In2GaAlSb4 in P-42m by PBE → ΔH$_{f}$ -0.13 eV/atom
Hg$_{2}$GeSe$_{4}$ in Aem2, orthorhombic by PET-OMAD-S (machine-learned potential) → transverse acoustic velocity v$_{T}$ in polycrystalline form 1.405 km/s, elastic Debye temperature θ$_{D}$ 158.0 K
Mo$_{3}$S$_{4}$Se$_{2}$, freestanding sheet by HSE06 (remark: doubtful) → CBM depth below vacuum 4.32 eV
Cs2HfCl6 in Fm-3m, +3% biaxial strain in the (110) plane by PBE → calculated band-gap energy 4.18 eV; vs expt.: unstrained Cs2HfCl6 (Fm-3m): optical gap = 5.6 eV (powder, photoluminescence excitation maximum of the intrinsic 375 nm emission)
ordered AgCl$_{0.25}$I$_{0.75}$ in P3m1, trigonal, +2% [11$\bar{2}$0] uniaxial strain, lateral dimensions fixed by PBE0@PBE → calculated band-gap energy 2.89 eV
CuGaCl$_{4}$ in P2/m, monoclinic by PET-OMAD-S+D3(BJ) (machine-learned potential) → ΔH$_{f}$ -0.89 eV/atom
Ca$_{2}$MgPbGe$_{2}$ in P$\bar{4}$m2, tetragonal, +1.2% (110) biaxial strain by PBE → cell volume per atom 29.5 Å3/atom
Ni$_{4}$BC in I422, tetragonal by PBEsol → ΔH$_{f}$ 0.04 eV/atom
Ga2BAs2Sb in Cm by PBE+D3 → cell volume per atom 21.6 Å3/atom
SrAl$_{2}$ZrO$_{6}$ in Imm2, orthorhombic, P = 1.5 GPa by PBE → cell volume per atom 10.5 Å3/atom
γ-KNO$_{3}$, +3% [1$\bar{1}$00] uniaxial strain, lateral dimensions fixed by PBE (remark: without LO-TO splitting) → highest phonon wavenumber at q = 0 (without LO–TO splitting) 1340 cm^-1
MoReS$_{4}$, freestanding sheet by r²SCAN → DOS near E$_{F}$ (about ±0.2 eV) 0.599 states/eV per atom
BAl5N6 in R32 by PET-OMAD-S+D3(BJ) (machine-learned potential) → ΔH$_{f}$ -1.32 eV/atom
Au$_{2}$CuSn$_{3}$ in P$\bar{3}$m1, trigonal, under uniaxial strain of +1.5% in the [0001] direction by PBEsol → DOS near E$_{F}$ (about ±0.4 eV) 0.347 states/eV per atom, E$_{strain}$ 1.982 meV atom⁻¹, uniaxial stress (tension positive) 1.980 GPa
PbGe$_{7}$ in Pmm2, orthorhombic, sheared by +3% between the [100] and [010] axes by r²SCAN → DOS near E$_{F}$ (about ±0.2 eV) 0.040 states/eV per atom, E$_{strain}$ 2.169 meV atom⁻¹, shear stress 0.933 GPa
Pt by GFN1-xTB (tight binding) → cell volume per atom 17.3 Å3/atom; vs expt.: volume = 15.08 Å³/atom (diffraction)
wurtzite Si$_{0.5}$Ge$_{0.5}$ in P6$_{3}$mc, hexagonal, under uniaxial strain of -3% in the [11$\bar{2}$0] direction by vdW-DF-C09 (remark: without LO-TO splitting) → highest phonon wavenumber at q = 0 (without LO–TO splitting) 417 cm^-1; vs expt.: Si0.5Ge0.5 (diamond-type random alloy, Fd-3m): highest zone-centre phonon = 490 cm⁻¹ (film, 300 K, Raman scattering)
ordered GeS$_{0.5}$Se$_{0.5}$ in Pmmn, orthorhombic by PBE (remark: without LO-TO splitting) → highest phonon wavenumber at q = 0 (without LO–TO splitting) 247 cm^-1
IrCo in R-3m, +0.5% biaxial strain in the (0001) plane by PBEsol → a 2.648 Å, unit-cell edge length c 12.39 Å, ρ$_{calc}$ 16.63 g/cm³, avg. NN distance r$_{NN}$ 2.569 Å, shortest Ir–X distance (X in the first shell) 2.569 Å, maximum distance from Ir to its first-shell neighbors 2.648 Å
β-BeO, +2% biaxial strain in (001), no Poisson relaxation by PBE (remark: without LO-TO splitting) → highest phonon wavenumber at q = 0 (without LO–TO splitting) 933 cm^-1; vs expt.: unstrained BeO (bromellite, P63mc): highest zone-centre phonon = 1097 cm⁻¹ (Raman)
Ag$_{2}$VNbO$_{6}$ in Fm$\bar{3}$m, cubic by PBEsol (remark: without LO-TO splitting) → highest phonon wavenumber at q = 0 (without LO–TO splitting) 895 cm^-1
BiSbSe$_{2}$Te, freestanding sheet by HSE06@PBE → ionization potential 5.92 eV
MgBi$_{2}$Se$_{4}$, freestanding sheet by HSE06@PBE → ionization potential 5.38 eV
NbSe$_{2}$, freestanding sheet by r²SCAN → lowest zone-centre optic mode frequency (negative when imaginary) 129.4 cm^-1
BiSb$_{3}$Te$_{6}$, freestanding sheet by HSE06 → ionization potential 5.25 eV
ordered In$_{0.25}$Ga$_{0.75}$S in P3m1, trigonal by r2SCAN+D3(BJ) (remark: doubtful: it includes the strain energy of another functional's geometry) → ΔH$_{f}$ -0.78 eV/atom
Nb$_{2}$MoO$_{6}$ in P4$_{2}$/mnm, tetragonal, under uniaxial strain of -0.75% in the [001] direction by r²SCAN → cell volume per atom 11.5 Å3/atom
ordered Sc$_{0.8}$In$_{0.2}$N in R$\bar{3}$m, rhombohedral, +3% (0001) biaxial strain by PET-OMat-S (machine-learned potential) → cell volume per atom 12.4 Å3/atom
thortveitite-type Y$_{2}$Si$_{2}$O$_{7}$, -3% (100) biaxial strain by PBEsol → E$_{strain}$ 13.79 meV atom⁻¹, avg. in-plane stress (+ = tension) -5.620 GPa
Rh$_{5}$Co$_{2}$Zn$_{5}$C$_{3}$ in Pmma, orthorhombic by PBE → highest spin moment of any atom 0.000 μB
CdI2-type FeI$_{2}$ by rev-vdW-DF2 → ΔH$_{f}$ -0.36 eV/atom; vs expt.: formation enthalpy = -113 kJ/mol (298 K)
L12 Ni$_{3}$Pt in Pm$\bar{3}$m, cubic by PBEsol → ρ$_{calc}$ 13.22 g/cm³, avg. NN distance r$_{NN}$ 2.545 Å, a 3.599 Å, average Pt-site bond length (12 nearest neighbors) 2.545 Å; vs expt.: a = 3.646 Å (295 K)